Simulation summary

Q: What does MACE-MPA-0 (machine-learned potential) give for Mg₂Hf₂Ti (No. 139)?
A: The atomic volume is 21 A^3/atom.

Q: What does HSE06 give for ZrRuCoAl (No. 216) (remark: without LO-TO splitting)?
A: The highest-frequency Γ mode without LO–TO splitting is 299 cm⁻¹.

Task: estimate the PBEsol result for SrHg₂Ge₂ (No. 139).
Answer: ΔE_f -0.3 eV/atom

Task: estimate the HSE06+D3 result for Sr2CdBr6 (P-31m) (at 1.5 GPa).
Answer: calculated band gap 4.3 eV

Task: estimate the HSE06 result for Nb₂As (No. 139).
Answer: ΔE_f -0.6 eV/atom

Q: What does r2SCAN give for LiYAuAl (F-43m)?
A: The hole conductivity effective mass (directional harmonic mean) is 0.303 m₀.

Q: What does PBEsol give for CaHfN2 (R-3m) (remark: without LO-TO splitting)?
A: The highest-frequency Γ mode without LO–TO splitting is 623 cm⁻¹.

Q: What does WC give for Rb2PdCdHgCl8 (Cm)?
A: The ΔE_f is -1.3 eV/atom.

Q: What does HSE06 give for Rb2ThAu2Te4 (C2/m)?
A: The calculated band gap is 1.3 eV.

Q: What does optB86b-vdW+U give for Mg₂Ta₂O₇ (No. 12)?
A: The conduction-band effective mass is 1.74 m₀.

Q: What does HSE06 give for B2 NiAl (uniaxially strained by -2% along [110])?
A: The atomic volume is 12 A^3/atom.
Experimentally, unstrained NiAl (Pm-3m) has a volume of 11.96 Å³/atom (diffraction).

Q: What does r2SCAN+rVV10 give for 2H-MoTe₂ (No. 194) (external pressure of 1 GPa) (remark: without LO-TO splitting)?
A: The highest-frequency Γ mode without LO–TO splitting is 295 cm⁻¹.
In the lab, MoTe2 (P63/mmc) at ambient pressure shows a highest zone-centre phonon of 290 cm⁻¹ (micro-Raman).